Calculated properties

[r2SCAN] TiSiS (P4/nmm): volume = 15 Å3/atom
[r2SCAN+rVV10] BaY2ZnO5 (Pnma): volume = 14 Å3/atom; vs measured: volume = 13.81 Å³/atom (diffraction)
[r2SCAN] Ta2TeSe3 (P63/mmc): volume = 25 Å3/atom
[r2SCAN+U+rVV10] K4Co7O14 (R3): volume = 12 Å3/atom
[r2SCAN+rVV10] Cu10Li12Te11 (C2): volume = 19 Å3/atom
[r2SCAN+rVV10] dhcp La (P6_3/mmc): volume = 36 Å3/atom; vs measured: volume = 37.42 Å³/atom (diffraction)
[r2SCAN] Sc4Te5 (I4/m): volume = 28 Å3/atom
[r2SCAN] LuRbCs2H6 (Fm-3m): volume = 23 Å3/atom